compound; symmetry; case; theory; remark; result; experimental value
MgTiO3; C2/m; +3% biaxial strain in the (001) plane; DFT (PBE); -; "a-axis lattice constant 12.98 angstrom; unit-cell parameter b 3.145 angstrom; lattice parameter c 5.998 angstrom; theoretical density 3.393 g/cm3; average nearest-neighbor distance 1.918 angstrom; shortest Mg nearest-neighbour distance 1.967 angstrom"; unstrained MgTiO3 (R-3): density 4 g/cm³
α-cristobalite SiO2; -; -; DFT (r2SCAN); -; ΔE relative to Ama2 -0.170 meV atom⁻¹; -
2H-Ge; -; -; rev-vdW-DF2; without LO-TO splitting; highest phonon wavenumber at q = 0 (without LO–TO splitting) 270 1/cm; highest zone-centre phonon 299 cm⁻¹ (4-layer polytype, powder, Raman)
Ga4PAs2Sb; Pmm2; -; DFT (PBEsol); doubtful: the gap is so narrow that the bands may be inverted; hole eff. mass (directional harmonic avg.) 0.064 m0; -
HfAs; Fm-3m; -; DFT (r2SCAN); -; average volume per atom 20 Å3/atom; -
WReO6; P4/mmm; at 8 GPa; DFT (r2SCAN); -; electronic DOS in a window of about ±0.2 eV centered on the Fermi energy 0.156 states/eV per atom; -
VTiHf2O8; Cm; uniaxial strain ε = -0.75% along [001]; DFT (PBEsol); -; "maximum local spin moment 0.914 μB; strain-induced change in total energy 0.482 meV atom⁻¹; σ (uniaxial, tension positive) -1.401 GPa"; -
anosovite-type Ta3N5; -; -; DFT (LDA); -; hole eff. mass (directional harmonic avg.) 0.526 m0; -
CoRuMo2Ta4; R-3m; biaxially strained by -1% in the (0001) plane; DFT (PBE); -; "electronic DOS in a window of about ±0.2 eV centered on the Fermi energy 0.466 states/eV per atom; degree of spin polarisation around E_F 45.25 %; maximum local spin moment 1.075 μB"; -
InScO3; P3m1; -; PBE+D3(BJ); without LO-TO splitting; highest phonon wavenumber at q = 0 (without LO–TO splitting) 616 1/cm; -
HfLaNO2; Pmma; -; MACE-MPA-0+D3(BJ) (machine-learned potential); -; average volume per atom 14 Å3/atom; -
SnMgNa2; P63/mmc; -; PBE+D3(BJ); doubtful: the cell isn't fully relaxed; lowest q = 0 optical phonon frequency ν_opt (minus sign if imaginary) 79.79 1/cm; -
ZnBeO2; P3m1; biaxially strained by -0.75% in the (0001) plane; DFT (PBE); -; strain perpendicular to the (0001) plane 0.380 %; -
Ag2AuPd; Pmm2; biaxially strained by -1% in the (001) plane; DFT (PBEsol); -; average volume per atom 16 Å3/atom; -
TaNbBi2; Imm2; -; DFT (LDA); without LO-TO splitting; highest phonon wavenumber at q = 0 (without LO–TO splitting) 217 1/cm; -
Y3Na3Se5S; Cm; under 2 GPa; DFT (PBEsol); -; "lowest q = 0 optical phonon frequency ν_opt (minus sign if imaginary) 80.97 1/cm; ε_∞ (isotropic average) 6.258; n_avg (long-wavelength limit, mean over directions) 2.502"; -
MgI2; -; 2D slab; HSE06@PBE; -; conduction band minimum below the vacuum level 2.3 eV; -
Ca4Ni6O13; Fmm2; -; PBE+U; -; E_form -1.7 eV/atom; -
CdLaLiP2; Pmmm; under 5 GPa; DFT (PBEsol); doubtful; electronic DOS in a window of about ±0.2 eV centered on the Fermi energy 0.208 states/eV per atom; -
CsNaCl2; R-3m; -; GLLB-SC; -; calculated band gap E_g 9.0 eV; -
SnS2; I-42d; -; HSE06@PBE; -; calculated min. direct gap 2.841 eV; SnS2 (CdI2 type, P-3m1): smallest direct gap 2.88 eV (single crystal, forbidden direct transitions, optical absorption)
Li3GeC2; Imm2; -; DFT (PBEsol); -; calculated min. direct gap 1.158 eV; -
ZnMgO2; P3m1; -; GW (G₀W₀@PBE); -; calculated min. direct gap 3.516 eV; ZnMgO2 (alloy, P63mc): band gap 4.5 eV (film)
VAsBr; -; 2D slab, fixed TaAsBr cell; DFT (PBEsol); -; "average nearest-neighbor distance 2.513 angstrom; vertical height h between the lowest and highest atoms 3.143 angstrom; mean distance between the vanadium site and the 6 closest atoms 2.533 angstrom"; -
MnWF6; R-3; +0.8% biaxial strain in the (0001) plane; PET-OMat-S (machine-learned potential); -; average volume per atom 17 Å3/atom; -
rutile TaO2; -; -; DFT (PBE); -; electronic DOS in a window of about ±0.2 eV centered on the Fermi energy 0.420 states/eV per atom; -
V2LiNaSe4; P2/m; uniaxial strain ε = +1.5% along [001]; MACE-MPA-0 (machine-learned potential); -; "strain-induced change in total energy 0.747 meV atom⁻¹; σ (uniaxial, tension positive) 0.811 GPa"; -
Co2SrGe2O8; P1; -; PBE+U; -; total magnetic moment per atom 0.6 μB/atom; -
TaCr3CN3; P3m1; uniaxial strain ε = +0.8% along [0001]; DFT (LDA); -; electronic DOS in a window of about ±0.2 eV centered on the Fermi energy 0.417 states/eV per atom; -
Ni3LaSi2; Imma; -; DFT (PBE); -; maximum local spin moment 0.000 μB; -
Ag2BiPO6; R3; -; DFT (LDA); -; average volume per atom 12 Å3/atom; -
AlLaO3; I4/mcm; -; DFT (PBE); -; ΔE relative to Imma 0.54 meV atom⁻¹; -